{"formula": "Gd3GaO6", "sg": "Cmc21", "experimental value": "volume 13.90 Å³/atom (293 K, diffraction)", "xc": "the learned potential PET-OMATPES, at its own relaxed structure and not DFT's", "volume V after geometry optimisation with a machine-learned force field [Å³ per atom]": 13.85, "E_f (MLIP energies, MLIP-relaxed geometries) [eV per atom]": -3.354, "MLIP energy above competing phases (MLIP-relaxed structures) [meV/atom]": -9}
{"formula": "TiHf2O6", "sg": "Pbcn, orthorhombic", "xc": "DFT (r2SCAN)", "mass per unit volume [g/cc]": 8.08, "energy of cohesion [eV per atom]": 7.45}
{"formula": "InCrBr7", "sg": "P63/mmc", "xc": "r²SCAN+U+rVV10", "total magnetic moment per atom [Bohr magnetons per atom]": 0.00}
{"formula": "Ta4Nb2O15", "sg": "C2/m", "xc": "DFT (r2SCAN)", "mass per unit volume [g/cc]": 6.55, "energy of cohesion [eV per atom]": 7.17}
{"formula": "CoAg2Ge2Te5", "sg": "R-3m, rhombohedral", "xc": "r²SCAN+rVV10", "mass per unit volume [g/cc]": 7.01, "ΔE vs. competing phases [meV/atom]": 98, "energy of cohesion [eV per atom]": 3.21, "Fermi-level density of states [per eV per atom]": 0.20}
{"formula": "GaFe3N4", "sg": "I-42m, tetragonal", "xc": "DFT (r2SCAN)", "B_0 [GPa]": 176}
{"formula": "TiLiO2", "sg": "I41/amd, tetragonal", "xc": "DFT (r2SCAN)", "total magnetic moment per atom [Bohr magnetons per atom]": 0.00}
{"formula": "CoPd2CuGe2", "sg": "Pmn21", "case": "(120) surface, no spin", "xc": "DFT (r2SCAN)", "surface energy γ [J m-2]": 1.23}
{"formula": "CrBeO3", "sg": "Pmn21, orthorhombic", "xc": "DFT (r2SCAN)", "E_f [eV per atom]": -2.47}
{"formula": "TaRe2C2", "sg": "P-3m1", "xc": "DFT (r2SCAN)", "G-modulus [GPa]": 177, "Young's modulus [GPa]": 457}
{"formula": "Ti6NiN7", "sg": "R-3, rhombohedral", "xc": "DFT (r2SCAN)", "B_0 [GPa]": 282}
{"formula": "La6O10", "sg": "C2/m, monoclinic", "xc": "DFT (r2SCAN)", "ΔE vs. competing phases [meV/atom]": 26}
{"formula": "TiNb2S4", "sg": "Pmma", "xc": "r²SCAN+rVV10", "B_0 [GPa]": 109}
{"formula": "Cu2NiMn2", "sg": "P42/m, tetragonal", "xc": "DFT (r2SCAN)", "total magnetic moment per atom [Bohr magnetons per atom]": 0.00}
{"formula": "Ta4Os14Th11B2O20", "sg": "P4/mmm, tetragonal", "xc": "DFT (r2SCAN)", "mass per unit volume [g/cc]": 13.79, "ΔE vs. competing phases [meV/atom]": 47, "energy of cohesion [eV per atom]": 8.04, "Fermi-level density of states [per eV per atom]": 0.37}
{"formula": "Ba2Co3O8", "sg": "I-42m, tetragonal", "case": "(103) surface", "xc": "DFT (r2SCAN)", "ionisation energy [eV]": 4.65}
{"formula": "Sc3MoN5", "sg": "P-1", "case": "no spin", "xc": "DFT (r2SCAN)", "E_f [eV per atom]": -1.54}
{"formula": "VTi2Ca3N6", "sg": "P-3m1, trigonal", "xc": "DFT (r2SCAN)", "mass per unit volume [g/cc]": 4.30, "ΔE vs. competing phases [meV/atom]": 111, "energy of cohesion [eV per atom]": 5.55, "Fermi-level density of states [per eV per atom]": 0.07}
{"formula": "NbAgSrO4", "sg": "Cccm, orthorhombic", "xc": "hybrid DFT (HSE06)", "E_f [eV per atom]": -2.36}
{"formula": "Fe4S3", "sg": "Pmma, orthorhombic", "xc": "r²SCAN+rVV10", "mass per unit volume [g/cc]": 4.49, "ΔE vs. competing phases [meV/atom]": 40, "energy of cohesion [eV per atom]": 4.55, "Fermi-level density of states [per eV per atom]": 0.11}
{"formula": "ReB", "sg": "Cmcm, orthorhombic", "xc": "DFT (r2SCAN)", "total magnetic moment per atom [Bohr magnetons per atom]": 0.00}
{"formula": "W8Ba8C15", "sg": "P1, triclinic", "xc": "r²SCAN+rVV10", "remark": "the magnetic order is undecided", "total magnetic moment per atom [Bohr magnetons per atom]": 0.01}
{"formula": "Fe20V3Ta5Lu2", "sg": "I-4m2, tetragonal", "xc": "DFT (r2SCAN)", "calculated band gap [eV]": 0.00}
{"formula": "Ti3GaC", "sg": "Cmcm", "xc": "DFT (r2SCAN)", "volume per atom [Å³ per atom]": 14.1}